First-principles data

Sn<sub>3</sub>F<sub>8</sub> (space group P2<sub>1</sub>/c) by HSE06 → calculated E<sub>g</sub>^dir 4.65 eV, calculated SOC-corrected band gap 4.49 eV
Nb3Si (space group I-4) by r²SCAN, harmonic → r2SCAN-calculated lowest optical vibrational frequency at Γ (minus sign for imaginary modes) 63 cm^-1, highest zone-centre mode frequency from r²SCAN, neglecting LO–TO splitting 403 cm^-1, ω<sub>min</sub> at cell-doubling q-points (r2SCAN, negative if imaginary) 43 cm^-1, phonon ω<sub>min</sub> (r2SCAN, negative if imaginary, else 0) 0 cm^-1, ω<sub>max</sub> (r2SCAN) 403 cm^-1, average phonon frequency (r2SCAN) 210 cm^-1
L21 Pd<sub>2</sub>HfAl by r²SCAN → modulus of rigidity (G) 22 GPa, Young's modulus E 64 GPa
Ac<sub>2</sub>TeSe (space group R-3m) by r²SCAN+rVV10 → total magnetic moment per atom 0.00 μB per atom
Mg<sub>3</sub>Ti<sub>9</sub>O<sub>20</sub> (space group Cm) by PBEsol → E<sub>form</sub> -3.07 eV per atom
MgCoGe2 (space group Cmcm), (111) surface, no spin by r²SCAN → work function 4.21 eV
Sc<sub>2</sub>OsRh (110) surface (space group Fm-3m) by r²SCAN+rVV10 → work function 4.24 eV
ScZn<sub>11</sub>Al (space group Imm2) by r²SCAN → total magnetic moment per atom 0.00 μB per atom
YMoO<sub>3</sub> (space group Pnma), element: O, face: (1 0 0) by r²SCAN+U → formation energy of a surface O vacancy 4.99 eV
Y<sub>3</sub>Au<sub>3</sub>Bi<sub>4</sub> (space group I-43d) by the study of doping limits (r²SCAN, against HSE06's band edges) → n-type dopability limit below the conduction-band minimum (CBM) -0.13 eV, Fermi-level limit for hole doping, measured upward from the top of the valence band -0.14 eV
diopside-type CaMgGe<sub>2</sub>O<sub>6</sub> by r²SCAN → modulus of rigidity (G) 59 GPa, Young's modulus E 149 GPa
β-Nb<sub>2</sub>C by PBEsol → E<sub>form</sub> -0.55 eV per atom [observed: Nb2C (phase not stated): formation enthalpy -190 kJ/mol (298 K)]
Gd2Rh2Pb (space group Cmmm) by r²SCAN+rVV10 (remark: the magnetic order is undecided) → maximum magnetic moment on an individual atom 7.03 μ_B, magnetization 0.00 T, magnitude of the spin polarisation P at the Fermi energy 0.00 %, energy by which FM order is favored over the best competing order -1 meV per magnetic atom
sulvanite Cu<sub>3</sub>NbTe<sub>4</sub> by r²SCAN+rVV10 → density ρ 6.20 g/cc, cohesive energy per atom 3.73 eV per atom, total density of states (TDOS) at E<sub>F</sub> 0.086 per eV per atom
zinc-blende MgSe (space group F-43m), Mn on Mg's site by the study of a defect in HSE06 (with r²SCAN+rVV10's lattice and size correction) → depth of the defect donor level from the conduction band edge (HSE06 hybrid functional) 3.57 eV, deepest defect level from the nearest band edge (HSE06) 0.09 eV
Hf2ZnN (space group Cmcm) by r²SCAN → density ρ 12.13 g/cc, decomposition energy (negative if stable) 40 meV per atom, cohesive energy per atom 5.89 eV per atom, total density of states (TDOS) at E<sub>F</sub> 0.39 per eV per atom
Cs3Bi2I6Cl3 (space group P-3m1) by r²SCAN+rVV10 → E<sub>form</sub> -1.32 eV per atom
CuNb<sub>8</sub>Mo<sub>3</sub>O<sub>30</sub>(O<sub>2</sub>) (space group P1) by r²SCAN → volume per atom 13.9 Å³ per atom
BiCd<sub>4</sub>O(BO<sub>3</sub>)<sub>3</sub> (space group Cm) by r²SCAN+rVV10 → density ρ 6.50 g/cc, decomposition energy (negative if stable) 2 meV per atom, cohesive energy per atom 4.95 eV per atom
Cd<sub>3</sub>Ta<sub>2</sub>O<sub>8</sub> (space group C2/c) by r²SCAN → modulus of rigidity (G) 32 GPa, Young's modulus E 85 GPa
Y7In8AlTe16 (space group R-3m), (0001) surface by r²SCAN → surface energy 0.16 J/m2
HgF<sub>2</sub> (space group Fm-3m) by r²SCAN → volume per atom 14.2 Å³ per atom [observed: volume 14.17 Å³/atom (diffraction)]
Ba2ZnSe3 (space group Pnma) by r²SCAN+rVV10 → density ρ 5.40 g/cc, decomposition energy (negative if stable) -16 meV per atom, cohesive energy per atom 4.25 eV per atom
Sb3AsS6 (space group Pmc21), Si on As's site by the study of a defect (r²SCAN+rVV10, against HSE06's band edges) → defect formation energy at mid-gap under the most favorable growth conditions 0.63 eV
Cs8Cu16IrV7Se32 (space group P1) by r²SCAN+rVV10 → calculated band gap E<sub>g</sub> 0.87 eV
SrMg<sub>28</sub>CdZn<sub>2</sub>O<sub>32</sub> (space group I4/mmm) by r²SCANh → E<sub>form</sub> -2.79 eV per atom
Y<sub>2</sub>Ta<sub>3</sub>Ge<sub>4</sub> (space group P2<sub>1</sub>/c) by r²SCAN → E<sub>form</sub> -0.71 eV per atom
ScSi3 (space group Cmcm), interstitial F by r²SCAN (remark: with the framework broken) → binding energy E<sub>b</sub> of one inserted F atom 2.67 eV
FeCo<sub>5</sub> (space group P-3m1) by r²SCAN → ⟨γ⟩_Wulff 2.59 J/m2, Wulff shape flatness 1.001, Wulff shape elongation 1, sphericity of the equilibrium crystal shape 0.96, formation energy of a 5 nm nanoparticle 0.160 eV per atom
Rb<sub>3</sub>TlAu<sub>6</sub>Se<sub>5</sub> (space group P31m) by r²SCAN+rVV10 → density ρ 7.46 g/cc, decomposition energy (negative if stable) 32 meV per atom, cohesive energy per atom 3.29 eV per atom
Fe<sub>2</sub>Zn (space group P-3m1) by r²SCAN → lowest E<sub>f</sub> (antisite pair) -0.18 eV
LaFeNi<sub>8</sub>Ge<sub>4</sub> (space group I4/mcm) by r²SCAN → density ρ 8.53 g/cc, decomposition energy (negative if stable) 42 meV per atom, cohesive energy per atom 4.74 eV per atom, total density of states (TDOS) at E<sub>F</sub> 0.67 per eV per atom